## CuTiSc (P4/nmm)
PET-OMAD-S (machine-learned potential) results
ΔEf: -0.13 eV/atom

## ScHfIrAg (F-43m)
MACE-MPA-0 (machine-learned potential) results
ΔEf: -0.56 eV/atom

## HgAgCuSiTe4 (I-4)
PBEsol results
ΔEf: -0.08 eV/atom

## GaAl4CuO8 (R3m)
LDA results
remark: doubtful: it includes the strain energy of another functional's geometry
ΔEf: -2.75 eV/atom

## Y4P3Se (I4/mmm)
vdW-DF results
remark: doubtful: it includes the strain energy of another functional's geometry
ΔEf: -1.83 eV/atom

## SrNiCu2 (R3m)
LAK results
remark: doubtful: it includes the strain energy of another functional's geometry
ΔEf: 0.01 eV/atom

## ordered MoS1.75Te0.25 (R3m)
LDA results
ΔEf: -0.80 eV/atom

## CuHf2As3 (P-4m2)
WC results
remark: doubtful: it includes the strain energy of another functional's geometry
ΔEf: -0.68 eV/atom

## SnMgPbTe3 (Imm2)
PBEsol results
ΔEf: -0.48 eV/atom

## HgCd2SeTe2 (C2)
optPBE-vdW results
ΔEf: -0.30 eV/atom

## ordered Cs0.5Na0.5MgP (P4mm)
LDA+SOC results
ΔEf: -0.64 eV/atom

## Sb2Te5 (C2/m)
MACE-MPA-0+D3(BJ) (machine-learned potential) results
remark: doubtful: it relaxed to a cell whose proportions differ from the given one's by over 8%
ΔEf: 0.03 eV/atom

## TiV2C2 (Immm)
LDA results
ΔEf: -0.69 eV/atom

## ZnBaS2 (R-3m)
r2SCAN results
ΔEf: -1.48 eV/atom

## BaAuAlGe2 (I4mm)
LDA results
ΔEf: -0.56 eV/atom

## GaAgSTe (I212121)
PBEsol results
ΔEf: -0.34 eV/atom

## MoNb6In (Pm-3)
SevenNet-0 (machine-learned potential) results
ΔEf: -0.04 eV/atom

## GaB4P4Sb (I-4)
r2SCAN results
ΔEf: -0.23 eV/atom

## C3Si11 (R3m)
HSE06 results
remark: doubtful: it includes the strain energy of another functional's geometry
ΔEf: 0.32 eV/atom

## Ti2C (P42/mnm)
MS-B86bl results
ΔEf: -0.69 eV/atom

## Sn3RhCa (I4mm)
rSCAN results
remark: doubtful: it includes the strain energy of another functional's geometry
ΔEf: -0.48 eV/atom

## ordered AuSI0.75Br0.25 (P1)
HSE06+D3(BJ) results
ΔEf: -0.17 eV/atom

## RhIr6Ti (Fm-3m)
LDA results
remark: doubtful: it includes the strain energy of another functional's geometry
ΔEf: -0.36 eV/atom

## Al4ScSb2P3 (P1)
r2SCAN results
ΔEf: -0.56 eV/atom

## ordered Mg0.75Zn0.25S (Cmmm)
r²SCAN-L results
ΔEf: -1.37 eV/atom

## Al3La (Pm-3m)
PBEsol results
ΔEf: -0.31 eV/atom
measured: Al3La (P63/mmc): formation enthalpy -176 kJ/mol, or -0.456 eV/atom (powder, direct calorimetry)

## ordered W0.5Mo0.5Ge0.5Si1.5 (Amm2)
PET-MAD-S 1.6 (machine-learned potential) results
ΔEf: -0.27 eV/atom

## MgCd2Te3 (Cc)
PET-OMat-S (machine-learned potential) results
ΔEf: -0.60 eV/atom

## ZnAs2 (I4122)
WC results
remark: doubtful: it includes the strain energy of another functional's geometry
ΔEf: -0.05 eV/atom
measured: ZnAs2 (P21/c): formation enthalpy -41.8 kJ/mol, or -0.144 eV/atom (single crystal, 298.15 K)

## Hf2Sc2O7 (C2/m)
r2SCAN results
ΔEf: -3.75 eV/atom

## ordered K0.75Rb0.25MgBi (I4mm)
PET-MAD-S 1.6 (machine-learned potential) results
ΔEf: -0.63 eV/atom

## ordered LaIrGe0.5Si0.5 (P4mm)
optB88-vdW results
ΔEf: -0.83 eV/atom